Calculated properties

## MgBa2F6 [#139], under biaxial strain of +1.5% in the (001) plane, other dimensions fixed
PET-MAD-S 1.6+D3(BJ) (machine-learned potential) results
strain energy: 3.466 meV/atom
average in-plane normal stress (+ tensile, − compressive): 2.429 GPa

## InY4Zn2Al [R-3m]
DFT-LDA results
remark: doubtful: it includes the strain energy of another functional's geometry
E_form: -0.4 eV/atom

## Mn2YbSb2 [#164]
GGA-PBEsol results
remark: doubtful
atomic volume: 23 Å^3/atom
lab value: volume = 26.35 Å³/atom (diffraction)

## L12 PtFe3, biaxial ε_∥ = +3%, (111) plane
GGA-PBEsol results
atomic volume: 13 Å^3/atom
lab value: unstrained PtFe3 (Pm-3m): volume = 12.97 Å³/atom (diffraction)